With optB88-vdW, we obtain for hexagonal HfS2 [P6_3mc, No. 186] an atomic volume of 22.4 Å³ per atom.

Calculations on trigonal In5AlP5As [P3m1, No. 156] with PBEsol yield an atomic volume of 24.9 Å³ per atom.

With PBEsol, we obtain for GaP [R-3m] an atomic volume of 20.7 Å³ per atom. When GaP (F-43m) is measured, the volume is 20.24 Å³/atom (diffraction).

Calculations on rhombohedral PdGeO2 [R-3m, No. 166] (-2.4% biaxial strain in the (0001) plane) with PBEsol yield an atomic volume of 11.8 Å³ per atom.

With PBEsol, we obtain for DyZnPO [R-3m] an atomic volume of 16.1 Å³ per atom.

Calculations on monoclinic RuCoNi2Si8 [P2/m, No. 10] (-2% biaxial strain in the (001) plane) with r2SCAN yield an atomic volume of 13.0 Å³ per atom.

Calculations on tetragonal RuCoAl2 [P4/mmm, No. 123] with LDA yield an atomic volume of 12.1 Å³ per atom.

With PBE+U, we obtain for rhombohedral Sr3CoMnO6 [R-3c, No. 167] an atomic volume of 13.2 Å³ per atom.